[PBE+D3(BJ)] MoSeTe (R3m, no. 160), nanosheet, 2 layers: mean distance to the nearest neighbour = 2.599 Å, height between the outermost atoms = 10.13 Å, mean spacing of the layers = 6.638 Å
[DFT (PBE)] NiFe (P4/nmm), (110) surface, 5.3 Å film (remark: doubtful): spin polarisation near the Fermi level = -65.94 %
[rSCAN] TaV2C3 (Immm, no. 71): density of states within about 0.4 eV of the Fermi level = 0.526 states/eV per atom
[rigid-ion Morse (force field)] Sr2TiSnO6 (I4/m, no. 87) (remark: doubtful): volume = 13 Å³ per atom
[DFT-LDA] B1 PbSe(001) surface, 9.4 Å film: surface energy = 0.4 J/m²
[DFT (PBE)] NbMoN2 (P-6m2, no. 187): density of states within about 0.4 eV of the Fermi level = 0.417 states/eV per atom
[DFT-LDA] ZrSnS2Se2 (P2/m, no. 10), nanosheet, 2 layers (remark: doubtful): density of states within about 0.2 eV of the Fermi level = 0.188 states/eV per atom
[r2SCAN+D3(BJ)] vulcanite CuTe, Bi(Te), 6.25% Bi: density of states within about 0.4 eV of the Fermi level = 0.346 states/eV per atom
[MACE-MPA-0 (machine-learned potential)] Al2B3N5 (R3m, no. 160), neutral V(Al) (site 2 of 2), 40-atom cell, from the pure elements: formation energy = 5.5 eV
[DFT (r2SCAN)] 1T-NbSe2 (P-3m1), sheet, 3 layers: work function = 5.1 eV [observed: NbSe2 (P63/mmc): work function = 5.9 eV]
[DFT-LDA] In5GaAs2P4 (Pm, no. 6): density = 5.128 g/cm³, mean distance to the nearest neighbour = 2.481 Å, lattice constant a = 7.139 Å, lattice constant b = 4.117 Å, lattice constant c = 10.11 Å, β of the conventional cell = 90.06 °
[DFT (PBE)] Si2C (C2221, no. 20): density of states within about 0.4 eV of the Fermi level = 0.064 states/eV per atom, energy of mixing from Si and C in the P43212 structure = -44.18 meV/atom
[DFT (PBE)] PtPdZn2(001) surface (Cmcm, no. 63), 4.0 Å film (remark: doubtful: it includes the strain energy of another functional's geometry): surface energy = 1.3 J/m²
[vdW-DF-cx] rocksalt YBi (Fm-3m, no. 225): formation energy = -1.0 eV per atom [observed: formation enthalpy = -44 kcal/mol (NaCl type)]
[PET-OMAD-S (machine-learned potential)] VWSi4(110) surface (C2/m, no. 12), 8.8 Å film: surface energy = 2.4 J/m²
[DFT (PBE)] TiSiO4(100) surface (Pmn21, no. 31), 4.2 Å film: calculated band gap = 0.5 eV